1. Sr2In2Bi in Cmmm: r2SCAN calculated Eg 0.00 eV
2. LaAgZn2Si in Imm2: PBEsol calculated Eg 0.00 eV
3. TaP (tantalum phosphide) in I4₁md, +2% axial strain along [001] at fixed cross-section: HSE06 calculated Eg 0.00 eV [measured: unstrained TaP (I41md): band gap = 0 eV (metallic, no gap)]
4. Fe1 Hf1 In1 Rh1 in F-43m, with the lattice vectors of HfFeRhAl: AM05 calculated Eg 0.00 eV
5. Se3 Sn2 Sr1 in Immm: OFR2 calculated Eg 0.61 eV
6. Al1 B1 N2 in P-4m2, under biaxial strain of -3% in the (110) plane: WC calculated Eg 2.40 eV
7. Fe2 Se6 Te1 in P4₂/mnm: HSEsol calculated Eg 0.00 eV
8. Ag1 Ga1 P2 Se6 in P-31c, under biaxial strain of -1% in the (0001) plane: rev-vdW-DF2 calculated Eg 0.38 eV [measured: unstrained Ag1 Ga1 P2 Se6 (α, orthorhombic, Pbca): band gap = 2.6 eV]
9. Ag4 Cu1 Ni1 Sn2 in Pm, +1% axial strain along [100] at fixed cross-section: PBEsol calculated Eg 0.00 eV
10. AlB₂ (aluminum diboride) in P6/mmm, +1% uniaxial deformation along [11-20]: HSE06 calculated Eg 0.00 eV
11. dry ice (carbon dioxide), P = 1 GPa: HSE06+D3 calculated Eg 8.68 eV
12. Nb1 O6 Rb2 Ta1 in Imm2: HSE06 calculated Eg 3.85 eV
13. RbPbBr₃ (rubidium lead bromide) in R-3c: evGW0@r2SCAN calculated Eg 3.73 eV
14. Ba3 Ca1 Hf2 O8 in P-3m1: evGW0@r2SCAN calculated Eg 5.61 eV
15. Co1 Cu3 in Cmmm: PBEsol+DMFT calculated Eg 0.00 eV
16. Au2 Co1 Sn2 in P3m1: LDA calculated Eg 0.00 eV
17. C₄H₅N₃O₂ in P1, P = 6 GPa: HSE06+D3 calculated Eg 2.84 eV
18. Ga1 Hg2 Na1 S1 Se3 in Cm, with the lattice vectors of AgHg₂GaSe₃S: HSE06 calculated Eg 1.41 eV
19. Ir3 Ni4 Pd1 in Pmm2, with the lattice vectors of Co₃PdNi₄: r2SCAN calculated Eg 0.00 eV
20. Hg1 Se1 Te4 Zn4 in Cm, P = 4.5 GPa: TASK calculated Eg 1.80 eV
21. C2 Ti2 W1 in P4/mbm: HSE12s calculated Eg 0.00 eV
22. Ag1 Au2 In2 Ni1 in P3m1: PBEsol+DMFT calculated Eg 0.00 eV
23. TeS₂ (tellurium disulfide) in R-3m: r2SCANh calculated Eg 0.87 eV
24. SbOCl3 in C2/m: HSE06+D3(BJ) calculated Eg 2.85 eV
25. C14 Laves phase TaCo₂, +4.5% uniaxial deformation along [11-20]: LDA calculated Eg 0.00 eV
26. Ag1 Au2 In2 Sn1 in R3m: r2SCAN calculated Eg 0.00 eV
27. Ga1 N1 Nb3 in Cmcm, under biaxial strain of +0.8% in the (001) plane: optPBE-vdW calculated Eg 0.00 eV
28. As2 Ba1 In4 in R-3m: PBEsol calculated Eg 0.00 eV
29. B20 iron monosilicide: HSE06 calculated Eg 1.48 eV [measured: band gap = 0.06 eV (cubic, approximate, below 100 K; gap closes at higher temperature)]
30. Hg2 S3 Te1 Zn2 in R3m: PBE0 calculated Eg 0.39 eV
31. Ba1 Cu2 Ge1 Sn1 in I4mm: optB88-vdW calculated Eg 0.00 eV
32. ZrPd in P4/nmm: SCAN calculated Eg 0.00 eV